At the PET-MAD-S 1.6 (machine-learned potential) level, Ca4OS3 in Pmn21 shows a V/N of 25.2 Å^3/atom.
According to PBE0, Ba2MnTeO6 in Fm-3m (-1.5% biaxial strain in the (001) plane) (remark: not the ground state) has a net magnetization of 0.50 μB per atom.
At the PBEsol level, 10H-ZnS shows a wavenumber of the lowest-lying optical phonon at the Brillouin zone centre (negative if imaginary) of 27.29 cm-1, an average ε_∞ of 6.083, a directionally averaged long-wavelength refractive index of 2.466 and a birefringence (n_e − n_o) of 0.004. Measurements on ZnS (phase not stated) find a refractive index of 2.37 (single value). Measurements on ZnS (sphalerite, F-43m) find an electronic permittivity of 5.2. Measurements on ZnS (wurtzite, P63mc) find a size of the birefringence of 0.004 (single crystal, at 1400 nm).
At the PBEsol level, LaCuGa2 in R-3m shows an elastic modulus C13 of 50.45 GPa, an elastic modulus C33 of 117.0 GPa, an elastic modulus C44 of 53.15 GPa, an isotropically averaged Drude plasma energy of 4.416 eV, a free-carrier plasma energy in the ab plane of 4.817 eV and a c-axis Drude plasma frequency of 3.478 eV.
At the RS-DDH level, CsCu2BiCl6 in R-3 (-2% uniaxial strain along [0001]) shows a calculated smallest direct gap of 4.620 eV.
At the PBEsol level, LaLuZrGa2 in I-4m2 (at 8 GPa) (remark: without LO-TO splitting) shows an ω_max(Γ) of 258 cm-1.
According to HSE06+D3, C3FN in P21/m (remark: without LO-TO splitting) has an ω_max(Γ) of 2485 cm-1.
At the GW (G0W0@HSE06) level, cinnabar (HgS) (uniaxial ε_[0001] = +1.5%, ε_⊥ = 0) shows a calculated VBM–CBM gap of 2.70 eV. When unstrained HgS (hexagonal, P3121) is measured, the band gap is 2.0 eV (300 K).
According to MACE-MPA-0 (machine-learned potential), TaNi2Si2 in I4/mmm has a polycrystalline shear modulus in the Voigt-Reuss-Hill approximation of 45.90 GPa, an E_Hill of 126.1 GPa, an elastic modulus C11 of 184.1 GPa, an elastic modulus C12 of 164.6 GPa, an elastic modulus C13 of 137.1 GPa and an elastic modulus C33 of 251.8 GPa.
At the vdW-DF3-opt2 level, Au2HgSiTe4 in I-42m shows a formation energy per atom of 0.04 eV/atom.
According to GAM, BaAu2SnTe4 in I222 (remark: doubtful: it relaxed to a cell whose proportions differ from the given one's by over 8%) has a bulk elastic modulus of 15 GPa.
According to HSE06, ZrRhNiCu in Pmmm (uniaxial ε_[001] = +4.5%, ε_⊥ = 0) has a near-Fermi-level density of states (DOS, window half-width ≈ 0.2 eV) of 0.164 states/eV per atom, a mean Fermi speed of 4.752 10⁵ m/s, a ΔE vs. the undeformed cell of 20.52 meV per atom and a longitudinal stress in uniaxial tension (+) or compression (−) of 9.750 GPa.
At the r2SCAN+rVV10 level, Ta2O5 in Cmmm (+2.4% biaxial strain in the (100) plane) shows a ΔE vs. the undeformed cell of 24.19 meV per atom and a direction-averaged in-plane stress σ_ip (positive for tension) of 11.32 GPa.
At the PET-OMat-S (machine-learned potential) level, KRb2YI6 in R-3 shows a formation energy per atom of -1.61 eV/atom.
According to PET-OMAD-S (machine-learned potential), Cd2HgSe2S in Cm has a bulk elastic modulus of 53 GPa.
At the HISS+SOC level, In2AsSb in Pmn21 shows a calculated smallest direct gap of 0.171 eV. When InAs0.50Sb0.50 (alloy, zinc blende, F-43m) is measured, the band gap is 0.11 eV (film, 5 K, magneto-infrared transmission).
According to LDA, GeSiC in P3m1 (6 GPa) has a near-Fermi-level density of states (DOS, window half-width ≈ 0.2 eV) of 0.183 states/eV per atom.
According to r2SCAN+D3(BJ), 3R-MoSe2 in R3m (+1.5% uniaxial strain along [11-20]) has a lattice parameter c of 19.39 Å, a crystal density of 6.819 g cm⁻³, a nearest-neighbor distance averaged over all atoms of 2.522 Å, a shortest Mo–neighbor distance in the first coordination shell of 2.522 Å, a longest Mo bond length in the first coordination shell of 2.535 Å and an average transverse strain of -0.357 %. As measured, unstrained MoSe2 (2H, P63/mmc) has a density of 6.9 g/cm³. As measured, unstrained MoSe2 (3-layer polytype, R3m) has a = 3.292, c = 19.392 Å (powder).
At the r2SCAN level, K4SeSO6 in P3m1 (-1% equibiaxial strain in (0001)) shows a wavenumber of the lowest-lying optical phonon at the Brillouin zone centre (negative if imaginary) of -61.85 cm-1, an average ε_∞ of 2.468, a directionally averaged long-wavelength refractive index of 1.571 and a birefringence (n_e − n_o) of -0.042.
According to LDA, NbW in Fd-3m (uniaxial [001] strain of -3%) has a wavenumber of the lowest-lying optical phonon at the Brillouin zone centre (negative if imaginary) of 170.3 cm-1.
According to WC, K4CdP2 in R-3m (in the K4CdAs2 lattice) (remark: doubtful) has a directionally averaged hole effective mass (harmonic mean) of 2.131 m_0.
According to PBEsol, CaRuO4 in I41/a (+0.5% biaxial strain in the (001) plane) has a net magnetization of 0.00 μB per atom.
At the r2SCAN+SOC level, SnCd2Hg2Se5 in I-4m2 shows a formation energy per atom of -0.42 eV/atom.
At the BLYP level, Hf3Fe2Ni in P4/mmm (uniaxial [100] strain of +3%) (remark: doubtful) shows a ΔE vs. the undeformed cell of 8.285 meV per atom.
According to vdW-DF-C09, B4N3P in Cm has a m_e* of 0.36 m_0.
At the r2SCAN level, Pt4Hg in R-3m shows a near-Fermi-level density of states (DOS, window half-width ≈ 0.2 eV) of 1.264 states/eV per atom.
According to BEEF-vdW, Hf2Ta2CN2 in Imm2 has a formation energy per atom of -1.00 eV/atom.
According to PET-MAD-S 1.6 (machine-learned potential), SrAu4Ag in F-43m has a V/N of 20.8 Å^3/atom.
At the SevenNet-l3i5 (machine-learned potential) level, YPdGa6 in P4/mmm (remark: without LO-TO splitting) shows an ω_max(Γ) of 247 cm-1.
At the r2SCAN level, delafossite AgGaO2 in R-3m (-1% equibiaxial strain in (0001)) shows a V/N of 11.8 Å^3/atom. In experiments on unstrained AgGaO2 (Pna21), the volume is 13.59 Å³/atom (293 K, diffraction).
At the rMGGAC level, alpha-PbO in P4/nmm (-3% uniaxial strain along [001]) shows a calculated smallest direct gap of 2.799 eV. Experiment gives unstrained PbO (P4/nmm) a smallest direct gap of 2.84 eV (300 K, optical absorption).
At the LDA level, TaTiW8 in P-1 shows a near-Fermi-level density of states (DOS, window half-width ≈ 0.2 eV) of 0.466 states/eV per atom.